Computed values

We ran PBEsol on MnIrCuZn (space group F-43m, no. 216) (remark: not the ground state) and found that its density of states within about 0.2 eV of the Fermi level is 0.543 states/eV per atom, its mean Fermi velocity is 4.528 10⁵ m/s, its spin polarisation near the Fermi level is -4.63 % and its largest spin moment on one atom is 3.350 μB.

We ran HSE06+D3 on C<sub>26</sub>H<sub>12</sub>F<sub>2</sub>N<sub>2</sub>O<sub>4</sub> (space group P2<sub>1</sub>/c, no. 14) (under an applied pressure of 0.5 GPa) and found that its lattice constant a is 15.61 Å, its lattice constant b is 8.544 Å, its lattice constant c is 6.892 Å, its density is 1.657 g/cm³, its mean distance to the nearest neighbour is 1.195 Å and its shortest distance from H to its first shell of neighbours is 1.081 Å. When C26H12F2N2O4 (P21/c) is measured, a = 16.538, b = 8.393, c = 7.205 Å (single crystal, 295 K, single-crystal X-ray diffraction, on the paper's own axes).

When MnF3 (space group C2/c) (spins up-up-down-down) is calculated with r2SCAN-L, the net magnetic moment is 0.0 μB/atom.

When Hf<sub>2</sub>ZrSn<sub>2</sub>Se<sub>10</sub> (space group P-3m1, no. 164) (+1% biaxial strain parallel to (0001)) is calculated with EV93, the computed smallest direct gap is 1.324 eV.

We ran PBEsol on CaMnRhP2 (space group I-4m2) and found that its formation energy is -1.0 eV/atom.

When Cd<sub>3</sub>HgSSe<sub>3</sub> (space group Pm, no. 6) is calculated with HSE06, the lattice constant a is 7.029 Å, the lattice constant b is 4.311 Å, the lattice constant c is 7.465 Å, the density is 5.923 g/cm³, the mean distance to the nearest neighbour is 2.610 Å and the β of the conventional cell is 90.02 °.

When La<sub>3</sub>Y<sub>2</sub>LuO<sub>9</sub> (space group P3m1, no. 156) is calculated with CHGNet 0.3.0 (machine-learned potential), the volume is 15 Å³/atom.

We ran HSE06 on Mg<sub>4</sub>Zn<sub>3</sub>CdSe<sub>8</sub> (space group C2, no. 5) (+3% strain applied along the [001] axis) and found that its longest distance from Se to its first shell of neighbours is 2.646 Å and its mean transverse strain is -1.004 %.

We ran RPA@r2SCAN on Ta (space group Fd-3m) and found that its energy relative to the Cccm structure is 7.620 meV/atom.

When Rh (space group Fm-3m) (+2% biaxial strain in the (110) plane) is calculated with SevenNet-0 (machine-learned potential), the energy relative to the unstrained cell is 11.39 meV/atom and the mean in-plane stress, positive in tension is 6.332 GPa.

We ran PBEsol on KVCl<sub>6</sub> (space group F-43m, no. 216) (+1% strain applied along the [111] axis) (remark: doubtful) and found that its mean electron effective mass is 1.55 m_e.

We ran SevenNet-l3i5 (machine-learned potential) on Lu<sub>2</sub>AsSb (space group R-3m, no. 166) and found that its formation energy is -1.2 eV/atom.